InGa2AlO6 (Cm), +2% uniaxial strain along [001], other dimensions held
functional: LDA
electron band mass: 0.23 m0

W₂MoO₉ (Cmmm), +0.75% shear strain between [001] and [010]
functional: PBE
calculated band gap Eg: 0.31 eV

NaEuZn₂ (P4/mmm)
functional: PBE
remark: not the ground state
total DOS at the Fermi energy: 0.883 states/eV per atom
highest spin magnetic moment among all atomic sites: 6.576 Bohr magnetons

defect chalcopyrite mercury gallium sulfide, +0.5% biaxial strain in the (001) plane
functional: MACE-MPA-0 (machine-learned potential)
volume per atom: 24.0 Å³ per atom
measured: unstrained HgGa2S4 (I-4): volume = 22.21 Å³/atom (diffraction)

LiIn (P4/mmm)
functional: PBEsol
density ρ: 5.419 g/cm^3
mean nearest-neighbour (NN) spacing: 2.895 Å
average of the 12 shortest interatomic distances from the Li site: 3.036 Å
measured: LiIn (Fd-3m): density = 5.158 g/cm³ (single crystal, 293 K)

Na₂NiCoAs₂ (P4̄m2)
functional: PET-OMat-S (machine-learned potential)
polycrystalline shear modulus in the Voigt-Reuss-Hill approximation: 21.80 GPa
polycrystalline Young's modulus (Hill): 55.86 GPa
elastic stiffness constant C11: 88.05 GPa
elastic stiffness constant C12: 12.94 GPa
elastic stiffness constant C13: 33.37 GPa
elastic stiffness constant C33: 51.44 GPa

ScGaSb₂ (C222₁)
functional: PBEsol
remark: doubtful
mean density of states in a window of roughly ±0.2 eV centred on EF: 0.250 states/eV per atom

NbMnIrNi (Pmm2)
functional: MACE-MPA-0 (machine-learned potential)
formation enthalpy: -0.26 eV per atom

diphosphorus trisulfide (P₂S₃) (C2/m)
functional: PBE+D3(BJ)
lowest optical-branch frequency at the BZ center (negative for an imaginary mode): 59.17 1/cm

Ge3Si (P-4m2), -1.5% uniaxial strain along [100]
functional: Tersoff (force field)
volume per atom: 21.7 Å³ per atom

TiCoAl₂ (P4/mmm)
functional: MACE-MPA-0 (machine-learned potential)
lowest optical-branch frequency at the BZ center (negative for an imaginary mode): 172.4 1/cm

ditantalum pentoxide (Ta₂O₅) (Cmmm), +1.5% uniaxial strain along [010], other dimensions held
functional: PBE0@PBE
calculated band gap Eg: 4.67 eV
measured: unstrained Ta2O5 (phase not stated): band gap = 3.9 eV